Simulation summary

1. B₄PN₃ (space group P4̄3m, cubic): SevenNet-l3i5 (machine-learned potential) Voigt–Reuss–Hill shear modulus 195.9 GPa, VRH-averaged elastic modulus E 499.5 GPa, highest phonon frequency at q = 0 for the cell used in the calculation 1141 cm^-1, enthalpy of mixing ΔH_mix from the F4̄3m end members BN and BP 421.1 meV/atom, νH 0.275, empirically predicted hardness HV 29.58 GPa
2. WTa₃O₈ (space group C2/m, monoclinic): MACE-MPA-0 (machine-learned potential) (remark: doubtful: it relaxed to a cell whose proportions differ from the given one's by over 8%) Voigt–Reuss–Hill shear modulus 49.94 GPa, VRH-averaged elastic modulus E 138.5 GPa, highest phonon frequency at q = 0 for the cell used in the calculation 617.6 cm^-1, νH 0.387, vL (polycrystal) 5.278 km/s, isotropic aggregate VS 2.270 km/s
3. BiSbSeTe₂ (space group R3m, rhombohedral): PET-OMat-S+D3(BJ) (machine-learned potential) Voigt–Reuss–Hill shear modulus 18.29 GPa, VRH-averaged elastic modulus E 46.96 GPa, C11 64.93 GPa, C12 20.31 GPa, C13 26.64 GPa, C33 50.31 GPa
4. Rh2CoCu3Ni2 (space group Fmm2): PET-OMat-S (machine-learned potential) Voigt–Reuss–Hill shear modulus 61.90 GPa, VRH-averaged elastic modulus E 165.2 GPa, highest phonon frequency at q = 0 for the cell used in the calculation 280.1 cm^-1, enthalpy of mixing ΔH_mix from the Pmm2 end members RhCo₂Ni and RhCu₂Ni 37.40 meV/atom
5. Cs₂BrCl (space group Fm3̄m, cubic): PBE Voigt–Reuss–Hill shear modulus 6.67 GPa, VRH-averaged elastic modulus E 17.12 GPa, highest phonon frequency at q = 0 for the cell used in the calculation 84.92 cm^-1, enthalpy of mixing ΔH_mix from the Pm3̄m end members CsBr and CsCl 6.488 meV/atom, νH 0.283, vL (polycrystal) 2.377 km/s
6. PtHfSSe₃ (space group Pm, monoclinic): PBE+D3(BJ) (remark: doubtful) Voigt–Reuss–Hill shear modulus 24.92 GPa, VRH-averaged elastic modulus E 59.90 GPa, νH 0.202
7. Ti₄ZrN₅ (space group Immm, orthorhombic): MACE-MPA-0 (machine-learned potential) Voigt–Reuss–Hill shear modulus 139.2 GPa, VRH-averaged elastic modulus E 351.3 GPa, νH 0.262, vL (polycrystal) 8.659 km/s, isotropic aggregate VS 4.915 km/s, Debye temperature derived from elastic moduli 751.0 K
8. Pb₁₀S₈TeSe (space group P1̄, triclinic): PET-OMat-S (machine-learned potential) Voigt–Reuss–Hill shear modulus 24.75 GPa, VRH-averaged elastic modulus E 63.25 GPa, highest phonon frequency at q = 0 for the cell used in the calculation 207.2 cm^-1, enthalpy of mixing ΔH_mix from the C2/m end members Pb₅S₄Se and Pb₅S₄Te 1.604 meV/atom, νH 0.278, vL (polycrystal) 3.280 km/s
9. ZnCuS₂ (space group P3m1, trigonal): PET-OMat-S (machine-learned potential) Voigt–Reuss–Hill shear modulus 22.66 GPa, VRH-averaged elastic modulus E 61.63 GPa, C11 104.8 GPa, C12 62.12 GPa, C13 48.32 GPa, C33 135.7 GPa
10. Ga₂In₂S₂TeSe (space group P31m, trigonal): PET-OMat-S+D3(BJ) (machine-learned potential) Voigt–Reuss–Hill shear modulus 14.29 GPa, VRH-averaged elastic modulus E 36.60 GPa, highest phonon frequency at q = 0 for the cell used in the calculation 304.8 cm^-1, enthalpy of mixing ΔH_mix from the P6̄m2 end members InGaSSe and InGaSTe -0.638 meV/atom
11. Rh₄SrBaGe₄ (space group C2/m, monoclinic): MACE-MPA-0 (machine-learned potential) Voigt–Reuss–Hill shear modulus 34.50 GPa, VRH-averaged elastic modulus E 86.82 GPa, νH 0.258, vL (polycrystal) 3.789 km/s, isotropic aggregate VS 2.163 km/s, Debye temperature derived from elastic moduli 259.9 K
12. Mn2STe (space group R3m): PET-OMat-S (machine-learned potential) Voigt–Reuss–Hill shear modulus 6.47 GPa, VRH-averaged elastic modulus E 17.95 GPa, C11 37.80 GPa, C12 17.74 GPa, C13 20.03 GPa, C33 50.06 GPa
13. Zn₂CdTeSe₂ (space group P3m1, trigonal): Stillinger-Weber (force field) Voigt–Reuss–Hill shear modulus 31.29 GPa, VRH-averaged elastic modulus E 81.10 GPa, C11 112.5 GPa, C12 47.10 GPa, C13 40.86 GPa, C33 112.9 GPa
14. Ag₃Ca₃SbP₂ (space group P6̄2m, hexagonal): PET-MAD-S 1.6 (machine-learned potential) Voigt–Reuss–Hill shear modulus 35.85 GPa, VRH-averaged elastic modulus E 90.01 GPa, C11 108.1 GPa, C12 42.28 GPa, C13 35.78 GPa, C33 108.0 GPa
15. Ga₂In₂P₂SbAs (space group Pm, monoclinic): PET-MAD-S 1.6+D3(BJ) (machine-learned potential) Voigt–Reuss–Hill shear modulus 32.93 GPa, VRH-averaged elastic modulus E 84.07 GPa, highest phonon frequency at q = 0 for the cell used in the calculation 353.9 cm^-1, enthalpy of mixing ΔH_mix from the Pmc21 end members InGaPSb and InGaPAs 11.06 meV/atom, νH 0.277, empirically predicted hardness HV 4.972 GPa
16. ScGa2Al3N6 (space group Cm): PET-MAD-S 1.6 (machine-learned potential) Voigt–Reuss–Hill shear modulus 99.36 GPa, VRH-averaged elastic modulus E 253.3 GPa, highest phonon frequency at q = 0 for the cell used in the calculation 721.9 cm^-1, enthalpy of mixing ΔH_mix from the R3m end members GaAlN₂ and ScAlN₂ 8.862 meV/atom, νH 0.275, vL (polycrystal) 8.678 km/s
17. Al2In4N3P3 (space group Cm): PET-OMat-S (machine-learned potential) Voigt–Reuss–Hill shear modulus 42.25 GPa, VRH-averaged elastic modulus E 108.7 GPa, highest phonon frequency at q = 0 for the cell used in the calculation 660.2 cm^-1, enthalpy of mixing ΔH_mix from the P3m1 end members Al₂NP and In₂NP -13.71 meV/atom
18. diamond cubic Si: PET-OMat-S (machine-learned potential) Voigt–Reuss–Hill shear modulus 59.83 GPa, VRH-averaged elastic modulus E 145.8 GPa, C11 147.1 GPa, C12 55.93 GPa, C44 71.76 GPa, νH 0.218 [measured: shear modulus 67 GPa (diamond, 298 K, in the (111) plane), Young's modulus 169 GPa (diamond, 298 K, in the (111) plane), C11 166 GPa (single crystal, 300 K), C12 65 GPa (cubic, single crystal), C44 80 GPa (cubic, single crystal, 298 K, adiabatic), Poisson's ratio 0.23 (polycrystal)]
19. AlSb (space group F-43m): PBEsol Voigt–Reuss–Hill shear modulus 28.74 GPa, VRH-averaged elastic modulus E 73.21 GPa, C11 80.41 GPa, C12 40.56 GPa, C44 36.74 GPa, vL (polycrystal) 4.680 km/s [measured: shear modulus 31.9 GPa, Young's modulus 83 GPa (polycrystal, 298 K), C11 87.69 GPa (zinc blende, 300 K), C12 44.2 GPa (300 K), C44 41.6 GPa (cubic ZnS structure), longitudinal speed of sound 4.91 km/s]
20. Ti₂W₂C₃Si (space group P3̄m1, trigonal): PET-OMAD-S (machine-learned potential) Voigt–Reuss–Hill shear modulus 135.3 GPa, VRH-averaged elastic modulus E 342.0 GPa, C11 391.5 GPa, C12 145.6 GPa, C13 183.0 GPa, C33 363.0 GPa
21. Sn₂Si₃GeN₈ (space group Pm, monoclinic): PBEsol Voigt–Reuss–Hill shear modulus 67.47 GPa, VRH-averaged elastic modulus E 174.9 GPa, highest phonon frequency at q = 0 for the cell used in the calculation 981.4 cm^-1, enthalpy of mixing ΔH_mix from the Pm end members SnGe₂N₄ and SnSi₂N₄ -11.69 meV/atom, νH 0.296, empirically predicted hardness HV 10.19 GPa
22. In₂Zn₂Se₃S (space group P4/mmm, tetragonal): PET-OMat-S (machine-learned potential) Voigt–Reuss–Hill shear modulus 27.74 GPa, VRH-averaged elastic modulus E 72.19 GPa, highest phonon frequency at q = 0 for the cell used in the calculation 202.7 cm^-1, νH 0.301, vL (polycrystal) 4.046 km/s, isotropic aggregate VS 2.158 km/s
23. In₃PAsSb (space group Cm, monoclinic): PET-OMat-S (machine-learned potential) Voigt–Reuss–Hill shear modulus 24.34 GPa, VRH-averaged elastic modulus E 62.14 GPa, νH 0.277, empirically predicted hardness HV 3.675 GPa
24. RuMnLaSi₂ (space group I4̄m2, tetragonal): PET-OMat-S (machine-learned potential) Voigt–Reuss–Hill shear modulus 69.12 GPa, VRH-averaged elastic modulus E 172.7 GPa, C11 205.4 GPa, C12 81.03 GPa, C13 80.86 GPa, C33 148.7 GPa
25. AlTiC₂ (space group R3̄m, rhombohedral): PET-OMAD-S (machine-learned potential) Voigt–Reuss–Hill shear modulus 105.2 GPa, VRH-averaged elastic modulus E 277.5 GPa, C11 438.9 GPa, C12 176.5 GPa, C13 179.0 GPa, C33 356.2 GPa
26. 2H-GaAs: GFN1-xTB (tight binding) Voigt–Reuss–Hill shear modulus 28.42 GPa, VRH-averaged elastic modulus E 72.53 GPa, C11 95.41 GPa, C12 35.84 GPa, C13 26.25 GPa, C33 118.4 GPa [measured: GaAs (F-43m): shear modulus 46.6 GPa, Young's modulus 116 GPa]
27. Ir₆CrMnSi₈ (space group R3, rhombohedral): PET-OMat-S (machine-learned potential) Voigt–Reuss–Hill shear modulus 48.52 GPa, VRH-averaged elastic modulus E 130.1 GPa, C11 249.9 GPa, C12 96.62 GPa, C13 68.56 GPa, C33 258.8 GPa
28. Li2TaNbO6 (space group R3): PBEsol Voigt–Reuss–Hill shear modulus 41.93 GPa, VRH-averaged elastic modulus E 108.6 GPa, enthalpy of mixing ΔH_mix from the R3̄ end members LiNbO₃ and LiTaO₃ 0.653 meV/atom
29. SnGe₂N₄ (space group P2₁/m, monoclinic): r2SCAN Voigt–Reuss–Hill shear modulus 60.71 GPa, VRH-averaged elastic modulus E 162.9 GPa, highest phonon frequency at q = 0 for the cell used in the calculation 905.5 cm^-1, enthalpy of mixing ΔH_mix from the P63/m end members Sn₃N₄ and Ge₃N₄ 38.39 meV/atom, νH 0.341, empirically predicted hardness HV 9.168 GPa
30. B2 CoAl (space group Pm-3m): PET-OMat-S (machine-learned potential) Voigt–Reuss–Hill shear modulus 101.8 GPa, VRH-averaged elastic modulus E 256.0 GPa, C11 260.2 GPa, C12 133.9 GPa, C44 140.2 GPa, νH 0.258 [measured: Young's modulus 300 GPa (B2, 250 K)]
31. MgSiO₃ ilmenite: PBE Voigt–Reuss–Hill shear modulus 119.1 GPa, VRH-averaged elastic modulus E 295.7 GPa, C11 420.3 GPa, C12 139.2 GPa, C13 70.36 GPa, C33 339.3 GPa [measured: shear modulus 131 GPa (single crystal, Brillouin spectroscopy), C11 472 GPa (ilmenite, single crystal), C12 168 GPa (ilmenite structure, 298 K), C13 70 GPa (ilmenite, single crystal), C33 382 GPa (ilmenite, single crystal); MgSiO3 (phase not stated): Young's modulus 90 GPa (ceramic)]
32. GaInSSe (space group P6₃mc, hexagonal): MACE-MPA-0+D3(BJ) (machine-learned potential) Voigt–Reuss–Hill shear modulus 16.47 GPa, VRH-averaged elastic modulus E 41.47 GPa, C11 72.93 GPa, C12 28.34 GPa, C13 9.06 GPa, C33 39.09 GPa